Calculated properties

trigonal Se / PBE+D3(BJ) (remark: without LO-TO splitting) / highest optical phonon frequency at Γ 203 cm-1; vs measured: highest zone-centre phonon = 233 cm⁻¹ (trigonal, vibrational spectroscopy)
BaSr2Zn3O6 (C2) / MACE-MPA-0 (machine-learned potential) (remark: without LO-TO splitting) / highest optical phonon frequency at Γ 560 cm-1
TiFe2C (No. 225) / MACE-MPA-0 (machine-learned potential) (remark: without LO-TO splitting) / highest optical phonon frequency at Γ 296 cm-1
Al4PAs3 (No. 215) / GGA-PBEsol (remark: without LO-TO splitting) / highest optical phonon frequency at Γ 396 cm-1
B2NP (No. 160), -0.75% biaxial strain parallel to (0001) / GFN1-xTB (tight binding) (remark: without LO-TO splitting) / highest optical phonon frequency at Γ 961 cm-1
CuGaSSe (Cc) / PET-OMat-S (machine-learned potential) (remark: without LO-TO splitting) / highest optical phonon frequency at Γ 318 cm-1
ScLuO3 (R-3c) / SevenNet-l3i5+D3(BJ) (machine-learned potential) (remark: without LO-TO splitting) / highest optical phonon frequency at Γ 632 cm-1
antiperovskite Ca3SnO (Pm-3m), -1.5% biaxial strain in the (001) plane / GGA-PBE (remark: without LO-TO splitting) / highest optical phonon frequency at Γ 307 cm-1
NbWSe4 (P-6m2) / PBE+D3(BJ) (remark: without LO-TO splitting) / highest optical phonon frequency at Γ 315 cm-1
InSbSeTe2, two-dimensional (2D) nanosheet, fixed BiSbSeTe2 cell / GGA-PBE (remark: without LO-TO splitting) / highest optical phonon frequency at Γ 174 cm-1
VCoSi (F-43m), +3% uniaxial strain along [001], other dimensions held / PET-OMat-S+D3(BJ) (machine-learned potential) (remark: without LO-TO splitting) / highest optical phonon frequency at Γ 365 cm-1
InGaN2 (No. 156), -0.75% uniaxial strain parallel to [1-100] / PET-MAD-S 1.6 (machine-learned potential) (remark: without LO-TO splitting) / highest optical phonon frequency at Γ 663 cm-1
PbGe3 (No. 156) / SevenNet-l3i5 (machine-learned potential) (remark: without LO-TO splitting) / highest optical phonon frequency at Γ 216 cm-1
ZrVSi4 (No. 13) / SevenNet-0 (machine-learned potential) (remark: without LO-TO splitting) / highest optical phonon frequency at Γ 374 cm-1
CSi9 (No. 160) / GFN1-xTB (tight binding) (remark: without LO-TO splitting) / highest optical phonon frequency at Γ 645 cm-1
LaNi2ZnSi (I4mm) / PET-OMat-S (machine-learned potential) (remark: without LO-TO splitting) / highest optical phonon frequency at Γ 349 cm-1
Ba4Zr3SnO12 (No. 123), +1% biaxial strain parallel to (001) / MACE-MPA-0 (machine-learned potential) (remark: without LO-TO splitting) / highest optical phonon frequency at Γ 722 cm-1
zinc-blende AlAs (No. 216) / r²SCAN (remark: without LO-TO splitting) / highest optical phonon frequency at Γ 358 cm-1; vs measured: highest zone-centre phonon = 363 cm⁻¹ (zinc blende, Raman)
MnFe7 (No. 10) / PET-OMat-S (machine-learned potential) (remark: without LO-TO splitting) / highest optical phonon frequency at Γ 314 cm-1
Na2AgSbO4 (No. 187) / SevenNet-0 (machine-learned potential) (remark: without LO-TO splitting) / highest optical phonon frequency at Γ 715 cm-1
Sn3Ge (P-4m2), -0.8% biaxial strain in the (001) plane / PW91 (remark: without LO-TO splitting) / highest optical phonon frequency at Γ 201 cm-1
CaCu5-type SrCu5 (No. 191), -1% biaxial strain parallel to (0001) / GGA-PBEsol (remark: without LO-TO splitting) / highest optical phonon frequency at Γ 255 cm-1
PbSiC2 (No. 160) / BLYP (remark: without LO-TO splitting) / highest optical phonon frequency at Γ 768 cm-1
InAuSb2 (No. 115) / LDA (remark: without LO-TO splitting) / highest optical phonon frequency at Γ 182 cm-1
zinc-blende InP (F-43m), +2% uniaxial strain along [111], other dimensions held / PET-MAD-S 1.6+D3(BJ) (machine-learned potential) (remark: without LO-TO splitting) / highest optical phonon frequency at Γ 291 cm-1; vs measured: unstrained InP (zincblende, F-43m): highest zone-centre phonon = 308.2 cm⁻¹ (4.2 K, quoted from earlier work)
NiPd (Pm-3m) / r²SCAN (remark: without LO-TO splitting) / highest optical phonon frequency at Γ 210 cm-1
CaPbHf2O6 (P4/mmm) / SevenNet-0+D3(BJ) (machine-learned potential) (remark: without LO-TO splitting) / highest optical phonon frequency at Γ 843 cm-1
SnSi3 (No. 6) / SevenNet-l3i5 (machine-learned potential) (remark: without LO-TO splitting) / highest optical phonon frequency at Γ 444 cm-1
In4Se3S (No. 221), +3% axial strain along [111] at fixed cross-section / GGA-PBEsol (remark: without LO-TO splitting) / highest optical phonon frequency at Γ 146 cm-1
LuAlP2 (No. 156) / PET-OMAD-S (machine-learned potential) (remark: without LO-TO splitting) / highest optical phonon frequency at Γ 406 cm-1
NiSbTe4 (No. 10) / PBE+D3(BJ) (remark: without LO-TO splitting) / highest optical phonon frequency at Γ 186 cm-1
Rb2Mg2SbBi (No. 99), +1% uniaxial strain parallel to [001] / GGA-PBE (remark: without LO-TO splitting) / highest optical phonon frequency at Γ 244 cm-1